{"compound": "AgMnO2", "space_group": "Cmcm", "system": "+2% biaxial strain in the (001) plane", "method": "PBEsol", "largest on-site spin moment [μ_B]": 3.640, "energy difference ΔE with respect to the unstrained lattice [meV per atom]": 5.183, "mean biaxial stress (tension positive) [GPa]": 3.730}
{"compound": "HfVGeO6", "space_group": "P3m1", "system": "at 10 GPa", "method": "HSE06", "largest on-site spin moment [μ_B]": 1.131}
{"compound": "TaVSe5", "space_group": "I4mm", "system": "at 0.5 GPa", "method": "PBE", "remark": "doubtful", "largest on-site spin moment [μ_B]": 0.689}
{"compound": "FePtGe2", "space_group": "P21", "system": "+1.2% biaxial strain in the (001) plane", "method": "WC", "largest on-site spin moment [μ_B]": 1.627}
{"compound": "SbInNi2O6", "space_group": "R3", "method": "PBEsol", "remark": "not the ground state", "largest on-site spin moment [μ_B]": 1.557, "observed": "ordered moment = 1.89 μB (trigonal corundum-related Ni3TeO6 type, for Ni, 1.7 K, neutron powder diffraction)"}
{"compound": "AgV2TiF11", "space_group": "C2/m", "method": "r²SCAN", "largest on-site spin moment [μ_B]": 1.830}
{"compound": "AgCrS2", "space_group": "R3m", "system": "-2% uniaxial strain along [0001]", "method": "r²SCAN", "largest on-site spin moment [μ_B]": 3.047, "energy difference ΔE with respect to the unstrained lattice [meV per atom]": 3.267, "σ (uniaxial, tension positive) [GPa]": -2.814, "observed": "AgCrS2 (R3m): ordered moment = 2.66 μB (for Cr, at 1.5 K, by neutron diffraction, on a powder)"}
{"compound": "SbFeO2F2", "space_group": "C2/c", "system": "at 4 GPa", "method": "PBEsol", "remark": "doubtful: the result may have an error that comes from the set-up or the analysis", "largest on-site spin moment [μ_B]": 3.679}
{"compound": "Ba3MgV2O9", "space_group": "P-3m1", "method": "r²SCAN", "largest on-site spin moment [μ_B]": 0.000}
{"compound": "BaCo2SbAsO8", "space_group": "R3", "system": "on the lattice of BaCo2AsPO8", "method": "r²SCAN", "largest on-site spin moment [μ_B]": 2.652}
{"compound": "Cs2RbNi2F9", "space_group": "P63/mmc", "method": "PBE+U", "largest on-site spin moment [μ_B]": 2.290}
{"compound": "rutile FeF2", "space_group": "P42/mnm", "method": "PBE", "largest on-site spin moment [μ_B]": 3.591, "observed": "ordered moment = 3.93 μB (rutile, single crystal, for Fe, high-energy nonresonant magnetic x-ray diffraction)"}
{"compound": "Sr3FeNb2O9", "space_group": "P-3m1", "method": "r²SCAN", "largest on-site spin moment [μ_B]": 3.890}
{"compound": "Rb2Cr2Al2O7", "space_group": "P-3m1", "method": "PBE+U", "largest on-site spin moment [μ_B]": 2.910}
{"compound": "MnHgSe2", "space_group": "Cm", "system": "+3% uniaxial strain along [001], other dimensions held", "method": "PBE", "largest on-site spin moment [μ_B]": 4.149, "energy difference ΔE with respect to the unstrained lattice [meV per atom]": 5.130, "σ (uniaxial, tension positive) [GPa]": 1.972}
{"compound": "CoNb2O6 (cobalt niobate)", "space_group": "P42/mnm", "method": "LDA", "largest on-site spin moment [μ_B]": 2.471}
{"compound": "Lu3VO7", "space_group": "C2221", "method": "PBE+U", "largest on-site spin moment [μ_B]": 0.000}
{"compound": "Ca2Mn2O5", "space_group": "Pbam", "method": "r²SCAN", "remark": "not the ground state; doubtful", "largest on-site spin moment [μ_B]": 3.140}
{"compound": "CoNiO2", "space_group": "P2/m", "system": "-1.2% biaxial strain in the (001) plane", "method": "LDA", "largest on-site spin moment [μ_B]": 2.216, "energy difference ΔE with respect to the unstrained lattice [meV per atom]": 3.325, "mean biaxial stress (tension positive) [GPa]": -5.556}
{"compound": "Gd3Ni13C2", "space_group": "P6/mmm", "method": "PBE+U", "largest on-site spin moment [μ_B]": 6.930}
{"compound": "TiCoGe", "space_group": "P-62m", "system": "-0.75% biaxial strain in the (0001) plane", "method": "PBE", "largest on-site spin moment [μ_B]": 0.174, "energy difference ΔE with respect to the unstrained lattice [meV per atom]": 1.167, "mean biaxial stress (tension positive) [GPa]": -1.694}
{"compound": "gaspéite (nickel carbonate)", "method": "LDA", "largest on-site spin moment [μ_B]": 1.478, "observed": "ordered moment = 1.9 μB (for Ni, at 4.5 K, by neutron diffraction, on a powder)"}
{"compound": "Ti2ReMoS8", "space_group": "P3m1", "system": "+4.5% shear strain between [11-20] and [1-100]", "method": "PBE+D3(BJ)", "largest on-site spin moment [μ_B]": 0.234, "energy difference ΔE with respect to the unstrained lattice [meV per atom]": 4.976, "shearing stress (τ) [GPa]": 2.027}
{"compound": "Ni6B2Sn5", "space_group": "P-62m", "method": "PBE", "largest on-site spin moment [μ_B]": 0.000}